Benchmark for BaBiO2Cl (Cmcm)

### Band gap
| source | value | notes |
|---|---|---|
| LDA | 3.26 eV | calculated |
| QSGW | 6.10 eV | calculated |
| r2SCANh | 4.36 eV | calculated |
| HSE06 | 4.35 eV | calculated |
| G₀W₀@r2SCAN | 5.04 eV | calculated |
| r2SCAN | 3.70 eV | calculated |
| PBEsol | 3.22 eV | calculated |
| G0W0 with spin-orbit coupling | 4.70 eV | calculated |
| PBE+D4 | 3.39 eV | calculated |
| revPBE | 3.19 eV | calculated |
| DD-r2SCANH with spin-orbit coupling | 5.10 eV | calculated |
| GW (G₀W₀@r2SCAN) | 5.02 eV | calculated |
| PBE | 3.38 eV | calculated |
| WC | 3.23 eV | calculated |
| expt. | 3.71 eV | powder, UV-vis diffuse reflectance |